| crystal | space group | system | theory | volume [A^3/atom] | experiment |
|---|---|---|---|---|---|
| Ag₇Cd | Cmmm, #65 | (010) plane strained biaxially by -2% | DFT-LDA | 16.3 | - |
| InB2As3 | P-6m2 | at 2 GPa | PBE+D3(BJ) | 17.6 | - |
| Pb₂SnSe₃ | I4/mmm, #139 | at 2 gigapascals | DFT (PBE) | 28.0 | - |
| Zr₃V₂N₅ | R-3m, #166 | at 15 gigapascals | MACE-MPA-0 (machine-learned potential) | 10.3 | - |
| BeO | P42/mnm | - | DFT (r2SCAN) | 7.1 | volume 6.97 Å³/atom (diffraction) |
| defect chalcopyrite CdGa₂Te₄ | - | (001) plane strained biaxially by +1.2% | DFT (PBEsol) | 31.6 | unstrained CdGa2Te4 (I-4): volume 31.32 Å³/atom (diffraction) |
| ZnS | P6₃/mmc, #194 | initial symmetry P63/mmc | PET-MAD-S 1.6+D3(BJ) (machine-learned potential) | 22.0 | ZnS (10-layer polytype, P63mc): volume 19.76 Å³/atom (diffraction) |
| NaGe₂N₃ | Cmc2₁, #36 | - | r2SCAN+D3(BJ)-ATM | 12.1 | - |
| ScTaV₂Re₂ | Imm2, #44 | - | DFT (PBEsol) | 15.8 | - |
| GaAlNAs | P3m1 | - | DFT-LDA | 16.2 | - |
| Y₅GaN₆ | P-6m2, #187 | - | DFT (r2SCAN) | 16.3 | - |
| Zn₃SeTe₂ | Cmc2₁, #36 | (001) plane strained biaxially by +3% | Stillinger-Weber (force field) | 27.4 | - |